Q: What does PBEsol give for trigonal ZnHgSSe in P3m1?
A: The average volume per atom is 23.9 Å^3/atom.

Task: estimate the PBEsol result for trigonal In5AlP5As in P3m1.
Answer: average volume per atom 25.0 Å^3/atom

Q: What does r2SCAN+SOC give for tetragonal Ta8In in I4/mmm?
A: The average volume per atom is 18.4 Å^3/atom.

Q: What does SevenNet-0 (machine-learned potential) give for orthorhombic BeCu2GeS4 in Fmm2?
A: The average volume per atom is 17.5 Å^3/atom.

Task: estimate the PBEsol result for tetragonal Hf4CoP in P4/mcc (ε_[001] = -0.75%, uniaxial).
Answer: average volume per atom 17.2 Å^3/atom

Q: What does WC give for Ti3Pb in Pm-3m?
A: The average volume per atom is 17.9 Å^3/atom.

Task: estimate the rVV10 result for rhombohedral Pb2Se3 in R-3m.
Answer: average volume per atom 28.9 Å^3/atom

Q: What does PBEsol give for tetragonal Hf5Bi4 in I4/m?
A: The average volume per atom is 25.1 Å^3/atom.

Task: estimate the r2SCAN result for tetragonal ZrNbFe2Ir2Ga2 in P-4m2.
Answer: average volume per atom 14.6 Å^3/atom

Q: What does PBEsol give for Al7N3P3As in Imm2?
A: The average volume per atom is 15.7 Å^3/atom.

Q: What does r2SCAN give for tetragonal V2CrMo3Mn6 in I4mm?
A: The average volume per atom is 12.3 Å^3/atom.

Task: estimate the LDA result for fcc Ti.
Answer: average volume per atom 16.0 Å^3/atom
When Ti (P63/mmc) is measured, the volume is 17.66 Å³/atom (diffraction).